DFT results

DFT (PBE) run on Li-Pt compound LiPt (Pm3̄m) finished: cell volume per atom = 12.8 Å3/atom; vs experiment: LiPt (P-6m2): volume = 13.62 Å³/atom (diffraction)
PET-MAD-S 1.6 (machine-learned potential) run on ZrMoCS (P6̄m2), +0.5% biaxial strain in the (0001) plane finished: cell volume per atom = 14.4 Å3/atom
PET-OMat-S (machine-learned potential) run on Pd-Au-Sn compound PdAu₃Sn (P3m1) finished: cell volume per atom = 20.2 Å3/atom
DFT-LDA run on PbSrHfZrO₆ (F4̄3m) finished: cell volume per atom = 13.7 Å3/atom